Calculated properties

beta-V2O5 [#11], two-dimensional (2D) nanosheet, thickness 1 layer; rev-vdW-DF2; mean electron mass: 0.68 m_e
(11-20)-oriented hexagonal ScCu2N2Cl surface [#187], 4.8 Å slab; r2SCAN; surface energy: 0.7 J/m2
CdZn4S5 [R3m], (11-20) surface, 5.8 Å film; PBE; electron affinity: 3.2 eV
orthorhombic TbLaTe6 [#38], two-dimensional (2D) nanosheet, 2L; PBE+D3(BJ) (remark: not the ground state; doubtful: the cells may be in different spin or electronic states, so their differences needn't come from the stated change); density of states within about 0.2 eV of the Fermi level: 0.800 states/eV per atom; spin polarisation near the Fermi level: -66.23 %
(100)-oriented α-cristobalite SiO2 surface, 10.1 Å slab; CHGNet 0.3.0 (machine-learned potential); surface energy: 1.9 J/m2; vs expt.: SiO2 (phase not stated): mean surface energy = 0.287 J/m² (surface free energy in vacuo)
rhombohedral Cd2AsBr [#160], two-dimensional (2D) nanosheet, 3L; PBE+D3(BJ); cleavage energy: 0.3 J/m2
MgSn [Pmmn], (100) surface, 10.6 Å film; LDA; mean distance to the nearest neighbour: 2.904 Å; distance between the film's outermost nuclei: 8.781 Å; shortest distance between two atoms: 2.824 Å
WIr, (100)-oriented slab, ≈11 Å thick, Ir → Ru substitution at the outermost Ir sites; LDA; calculated band gap: 0.0 eV
(10-10)-oriented rhombohedral AgLiCl2 surface [#166], 5.4 Å slab; LDA; electron affinity: 4.0 eV
(10-10)-oriented trigonal MnFeTe2 surface [#164], 14.1 Å slab; PBEsol; work function: 4.7 eV
monoclinic HfVO4 [#7]; PET-OMat-S (machine-learned potential) (remark: without LO-TO splitting); top optical phonon: 733 cm-1
orthorhombic LaYRe4Si2C2 [#38]; PW91; density of states within about 0.4 eV of the Fermi level: 0.527 states/eV per atom
cubic BaTiO3 [Pm-3m]; PBEsol; volume: 13 Å³/atom; vs expt.: volume = 13.14 Å³/atom (298 K, diffraction)
(001)-oriented orthorhombic InI surface [#63], 9.3 Å slab; r2SCAN; electron affinity: 3.4 eV
(11-20)-oriented rhombohedral ordered AlP0.5As0.25Sb0.25 surface [#160], 8.1 Å slab; PBEsol+D3(BJ); ionization energy: 5.1 eV
(110)-oriented rock-salt CeS surface, 4.0 Å slab; r2SCAN (remark: doubtful); density of states within about 0.2 eV of the Fermi level: 4.010 states/eV per atom
MnNi2Si, (110) film, about 8 Å thick, with Fe for the outermost Mn; vdW-DF-C09; density of states within about 0.2 eV of the Fermi level: 0.852 states/eV per atom; spin polarisation near the Fermi level: -38.47 %; largest spin moment on one atom: 3.118 μB
(11-20)-oriented trigonal Al3P2As surface [#156], 5.9 Å slab; PBEsol; ionization energy: 5.5 eV
tetragonal Zn4HfSiO8 [#82], neutral silicon self-interstitial (Si_{i}), 28-atom simulation cell; PBEsol; largest shift of a host atom: 1.277 Å
L12 Pd3Fe [Pm-3m], (111) surface, 11.0 Å film; r2SCAN; work function: 5.0 eV
hexagonal MoP [#187], selenium-for-phosphorus substitution (Se_{P}), biaxial ε∥ = -0.8% on (0001), 25% Se; rSCAN (remark: doubtful: the average over energy may be far from the value at the Fermi level itself, and can even change the other way); density of states within about 0.4 eV of the Fermi level: 0.363 states/eV per atom
tetragonal Au [#139]; EAM (force field); volume: 17 Å³/atom; vs expt.: Au (Fm-3m): volume = 16.88 Å³/atom (293 K, diffraction)
monoclinic Ta2PdS6 [#12], two-dimensional (2D) nanosheet, thickness 1 layer; PBE+D3(BJ); cleavage energy: 0.5 J/m2
triclinic ordered PtS0.4Se1.6 [#1], neutral platinum on the selenium site (Pt_{Se}) (site 8 of 8), 30-atom simulation cell; rVV10; density of states within about 0.4 eV of the Fermi level: 0.198 states/eV per atom